| Compound | Symmetry | Case | Functional | Result | experiment |
|---|---|---|---|---|---|
| Dy3NiGaSe7 | P6_3 | - | PBE | lattice parameter along the a axis 9.995 angstrom; unit cell dimension c 6.495 angstrom | - |
| Te | Pm-3m | - | LDA | lattice parameter along the a axis 3.137 angstrom; ρ 6.864 g cm⁻³; average distance from each atom to its closest neighbor 3.137 angstrom | Te (hexagonal (trigonal symmetry), P3121): density = 6.24 g/cm³ (298 K) |
| Sc2Mo2MnGe3 | Ibam | - | PBE | lattice parameter along the a axis 10.01 angstrom; b 10.22 angstrom; unit cell dimension c 5.070 angstrom | - |
| Ni3Sn2Bi2 | Cm | - | PBE | lattice parameter along the a axis 12.69 angstrom; b 4.144 angstrom; unit cell dimension c 5.469 angstrom; ρ 9.889 g cm⁻³; average distance from each atom to its closest neighbor 2.646 angstrom; interaxial angle β in the conventional cell 103.9 deg | - |
| ZrSe2 | P-3m1 | -4.5% uniaxial strain along [11-20] | PBE+D3(BJ) | lattice parameter along the a axis 3.714 angstrom; unit cell dimension c 6.062 angstrom; ρ 5.875 g cm⁻³; average distance from each atom to its closest neighbor 2.662 angstrom; d_min(Zr–first shell) 2.662 angstrom; longest Zr bond length in the first coordination shell 2.688 angstrom | unstrained ZrSe2 (CdI2 type, P-3m1): a = 3.773 Å; unstrained ZrSe2 (hexagonal, P-3m1): density = 5.48 g/cm³ |
| Sr2H3I | P-3m1 | -2% uniaxial strain along [1-100] | PBE | lattice parameter along the a axis 4.194 angstrom; unit cell dimension c 7.741 angstrom; ρ 4.239 g cm⁻³; average distance from each atom to its closest neighbor 2.648 angstrom; d_min(Sr–first shell) 2.440 angstrom; longest Sr bond length in the first coordination shell 2.476 angstrom | unstrained Sr2H3I (P-3m1): a = 4.26, c = 7.749 Å |
| CsW2CrO7 | P2_1 | - | PBE+U | lattice parameter along the a axis 5.328 angstrom; b 5.551 angstrom; unit cell dimension c 11.07 angstrom; interaxial angle β in the conventional cell 90.00 deg | - |
| GeBi3InTe7 | P3m1 | at 2 GPa | rVV10 | lattice parameter along the a axis 4.374 angstrom; unit cell dimension c 23.49 angstrom; ρ 7.286 g cm⁻³; average distance from each atom to its closest neighbor 3.056 angstrom; d_min(Ge–first shell) 3.007 angstrom; longest Ge bond length in the first coordination shell 3.028 angstrom | - |
| MoAg | Cmmm | +1% uniaxial strain along [001] | PBEsol | lattice parameter along the a axis 3.630 angstrom; b 3.814 angstrom; unit cell dimension c 4.548 angstrom; ρ 10.75 g cm⁻³; average distance from each atom to its closest neighbor 2.632 angstrom; d_min(Ag–first shell) 2.632 angstrom | - |
| Ti2NbRu3 | P4/mmm | - | PBEsol | lattice parameter along the a axis 3.058 angstrom; unit cell dimension c 9.321 angstrom; ρ 9.372 g cm⁻³; average distance from each atom to its closest neighbor 2.644 angstrom | - |
| BaZrAu4Al4 | P4mm | at 4 GPa | PBE | lattice parameter along the a axis 4.344 angstrom; unit cell dimension c 10.53 angstrom; ρ 9.397 g cm⁻³; average distance from each atom to its closest neighbor 2.662 angstrom; d_min(Zr–first shell) 3.265 angstrom; longest Zr bond length in the first coordination shell 3.295 angstrom | - |
| Li2CoMn3O8 | R-3m | +3% uniaxial strain along [11-20] | PBE | lattice parameter along the a axis 5.738 angstrom; unit cell dimension c 14.05 angstrom; ρ 4.459 g cm⁻³; average distance from each atom to its closest neighbor 1.929 angstrom; d_min(O–first shell) 1.918 angstrom; longest O bond length in the first coordination shell 1.978 angstrom | - |
| Mg3Cu3As4 | P-43m | - | PBE | lattice parameter along the a axis 5.892 angstrom; ρ 4.573 g cm⁻³; average distance from each atom to its closest neighbor 2.526 angstrom; d_min(Mg–first shell) 2.686 angstrom; longest Mg bond length in the first coordination shell 2.946 angstrom | - |
| LiTaS3 | R3c | - | PBE | lattice parameter along the a axis 6.312 angstrom; unit cell dimension c 16.83 angstrom; ρ 4.874 g cm⁻³; average distance from each atom to its closest neighbor 2.385 angstrom | - |
| CdSbS2Br | C2/m | +1.5% uniaxial strain along [100] | r2SCAN | lattice parameter along the a axis 13.26 angstrom; b 3.930 angstrom; unit cell dimension c 9.776 angstrom; ρ 4.933 g cm⁻³; average distance from each atom to its closest neighbor 2.598 angstrom; d_min(S–first shell) 2.476 angstrom | CdSbS2Br (C2/m): a = 12.938 Å (293.15 K, X-ray diffraction, on the paper's own axes) |
| GaAl7 | P4/mmm | - | PBEsol | lattice parameter along the a axis 5.755 angstrom; unit cell dimension c 3.931 angstrom; ρ 3.298 g cm⁻³; average distance from each atom to its closest neighbor 2.828 angstrom | - |